Simulation summary

| Crystal | Symmetry | System | Functional | Remark | Result | experiment |
|---|---|---|---|---|---|---|
| Ni2B | I4/mcm | - | DFT (r2SCAN) | - | formation energy -0.3 eV per atom | formation enthalpy -63.8 kJ/mol (tetragonal, 298 K) |
| Mg2SiGeP2As2 | P1 | P1 order with 58% unlike pairs | PBEsol+D3(BJ) | doubtful: it includes the strain energy of another functional's geometry | formation energy -0.3 eV per atom | - |
| NdCuGa3 | I4mm | - | DFT-PBEsol | - | density of states within about 0.2 eV of the Fermi level 1.232 states/eV per atom; spin polarisation near the Fermi level 74.35 %; largest spin moment on one atom 3.056 μB | ordered moment 2.13 μB (single crystal, for Nd, 0.3 K, single-crystal neutron diffraction) |
| Sc3CoIn | P6_3/mmc | -2.4% uniaxial strain along [1-100] | MACE-MPA-0 (machine-learned potential) | - | volume 21 Å³ per atom | - |
| Ti2ZrMoSe8 | C2/m | - | rVV10 | - | formation energy -0.9 eV per atom | - |
| RbMgSb | P4/nmm | - | TASK | doubtful | hole mass (harmonic mean over directions) 0.601 m_e | - |
| C2H6Cd | P2_1/c | - | HSE06+D3 | - | electron effective mass 0.86 electron masses | - |
| HfWS2Se2 | Cm | - | hybrid DFT (HSE06) | - | calculated band gap 0.0 eV | - |